Simulation summary

## ordered Hf₀.₂₅Ti₀.₇₅O₂ in Immm
HSE06 results
calculated band gap Eg: 3.46 eV

## wurtzite tin carbide
HSE06 results
calculated band gap Eg: 1.83 eV

## PtNiGe₂ (100) surface in Pmn2₁, film thickness 7.2 Å
WC results
calculated band gap Eg: 0.00 eV

## CsKTl2O2 in P-1
r²SCAN results
calculated band gap Eg: 1.65 eV

## In₂Ga₄Se₃S₃ in Cm
HSE06@PBE results
calculated band gap Eg: 1.73 eV

## PbSO₃ (lead sulfite) in P2₁/m
LAK results
calculated band gap Eg: 3.76 eV

## BiSb (bismuth antimonide) in R3m, (11-20) facet, film thickness 6.6 Å
PBEsol results
calculated band gap Eg: 0.22 eV

## Ge2SSe in P21/m, sheet, 3 layers
GLLB-SC results
calculated band gap Eg: 1.85 eV
measured: bulk Ge2SSe (alloy, Pnma): band gap = 1.38 eV (polarised absorption and photoreflectance)